At the GGA-PBEsol level, NbRu2Mo [P4mm] shows a density of states within about 0.2 eV of the Fermi level of 1.135 states/eV per atom, a mean Fermi velocity of 2.847 10⁵ m/s, a Drude plasma energy (mean over directions) of 4.960 eV, a Drude plasma energy (in the basal plane) of 5.668 eV, a Drude plasma energy (along c) of 3.094 eV and a resistivity times mean free path, ρλ (mean over directions) of 7.949 10⁻¹⁶ Ω m².
At the LDA level, a two-dimensional crystal of TaHf3S3Se5 (+1% biaxial strain in its plane) shows a mean distance to the nearest neighbour of 2.533 Å, a height between the outermost atoms of 3.240 Å, a shortest distance from Se to its first shell of neighbours of 2.579 Å and a longest distance from Se to its first shell of neighbours of 2.654 Å.
At the HSE level, LaMnAsO [P4/nmm] (at 4 GPa) shows a theoretical smallest direct gap of 1.659 eV and a largest spin moment on one atom of 3.879 μB. In experiments on LaMnAsO (P4/nmm) at ambient pressure, the band gap is 1.0 eV (approximate). In experiments on LaMnAsO (ZrCuSiAs type, P4/nmm) at ambient pressure, the ordered moment is 3.34 μB (for Mn, neutron scattering).
At the PBE+D3(BJ) level, Ga3BAs3Sb [Cm] shows a volume of 21.9 Å³/atom.
According to PBE+D2, Co2FeAl [Cmmm] has a largest spin moment on one atom of 2.766 μB. Experimentally, CoFe0.5Al0.5 (Pm-3m) has an ordered moment of 2.68 μB (film, 10 nm, for Fe, 300 K, XMCD sum rules).
According to GGA-PBE, CaSrTi2O6 [P4mm] (-3% biaxial strain in the (001) plane) has a hole mass (harmonic mean over directions) of 1.488 m_e and a mean in-plane stress, positive in tension of -2.072 GPa.
At the SevenNet-0 (machine-learned potential) level, SnNiAg2 [#6] shows a bulk modulus of 77 GPa.
At the WC level, fluorite-type copper dialuminide [#225] shows a density of states within about 0.2 eV of the Fermi level of 0.283 states/eV per atom and a mean Fermi velocity of 11.38 10⁵ m/s.
According to PET-MAD-S 1.6 (machine-learned potential), YScGaN3 [P3m1] (-1% uniaxial strain along [11-20]) has a volume of 11.7 Å³/atom.
At the MACE-MPA-0 (machine-learned potential) level, Ta3W3N4 [P4mm] (-0.5% uniaxial strain along [110]) shows an energy relative to the unstrained cell of 0.414 meV/atom and a uniaxial stress, positive in tension of -2.245 GPa.
According to GLLB-SC, calcium carbodiimide [#166] (+4.5% shear strain between [0001] and [1-100]) has a mean electron mass of 0.62 m_e.
According to SCAN, CuFe [P-6m2] has a net moment of 1.39 μB/atom. Measurements on CuFe (alloy, Fm-3m) find a saturation moment per atom of 1.162 μB (0 K, saturation magnetization).